Crystal  Space group  Case  expt.  Method  Remark  Result
monoclinic NiTeO3F  P21/c, no. 14  -  -  PBE+U  -  net magnetic moment 0.00 μB/atom
trigonal ordered SnS1.25Se0.75  P3m1, no. 156  (0001) plane strained biaxially by +3%  -  DFT-LDA  -  mean electron effective mass 0.32 m_e
hexagonal copper sulfide CuS  P63/mmc, no. 194  at the lattice parameters of CuSe  -  GGA-PBEsol  -  density of states within about 0.4 eV of the Fermi level 0.394 states/eV per atom
alpha-MoB2  -  -  a = 3.04, c = 3.06 Å (C32, 68 at% B), density = 7780 kg/m³ (AlB2 type)  r²SCAN  -  lattice constant a 3.020 Å; lattice constant c 3.327 Å; density 7.431 g/cm³; mean distance to the nearest neighbour 1.966 Å; shortest distance from B to its first shell of neighbours 1.744 Å; longest distance from B to its first shell of neighbours 1.744 Å
monoclinic lanthanum scandium yttrium oxide La2ScYO6  P21/c, no. 14  -  -  GGA-PBEsol  -  lowest optical phonon at the zone centre (negative if imaginary) 84.63 cm⁻¹
tetragonal intermetallic MnPd  P4/mmm, no. 123  -  -  PBE+rVV10L  -  net magnetic moment 0.00 μB/atom
orthorhombic intermetallic ZnAuCu  Imma, no. 74  -  -  GGA-PBE  -  formation energy 0.02 eV/atom
BaPbTi2O6  Pmm2  -  -  MS2  doubtful: it includes the strain energy of another functional's geometry  formation energy -2.88 eV/atom
orthorhombic ordered Hf0.5Ti0.5Si2  Amm2, no. 38  (010) plane strained biaxially by -2.4%  -  GGA-PBE  -  density of states within about 0.2 eV of the Fermi level 0.256 states/eV per atom; energy relative to the unstrained cell 14.32 meV/atom; mean in-plane stress, positive in tension -6.196 GPa
A-type Y2O3  P-3m1, no. 164  -  Y2O3 (Ia-3): shear modulus = 66.3 GPa (single crystal, 295 K, Brillouin spectroscopy), Young's modulus = 179.8 GPa (polycrystal, 99.7% dense, ultrasonic)  GGA-PBE  -  shear modulus (Hill average) 42.87 GPa; Young's modulus (Hill average) 116.7 GPa; elastic constant C11 242.3 GPa; elastic constant C12 137.6 GPa; elastic constant C13 92.11 GPa
monoclinic Y3Sc2BN6  P2/m, no. 10  -  -  PET-OMat-S (machine-learned potential)  -  lowest optical phonon at the zone centre (negative if imaginary) -699.0 cm⁻¹
trigonal ordered MgS0.875Se0.125  P3m1, no. 156  under uniaxial strain of +1% in the [1-100] direction  -  DFT-LDA  -  calculated smallest direct gap 2.330 eV
hexagonal intermetallic Au2AgIn  P-6m2, no. 187  -  -  PET-OMat-S (machine-learned potential)  -  bulk modulus 68 GPa
Sb2SeTe2  -  ultrathin sheet, biaxial in-plane strain ε = +0.5%  -  HSE06@PBE  doubtful  electron affinity 4.64 eV
PbBr2  -  sheet  -  DFT-LDA  -  mean in-plane Young's modulus of the sheet 14.18 N/m
trigonal tantalum niobium carbide TaNbC  P3m1, no. 156  under uniaxial strain of +3% in the [0001] direction  -  GGA-PBEsol  -  density of states within about 0.4 eV of the Fermi level 0.368 states/eV per atom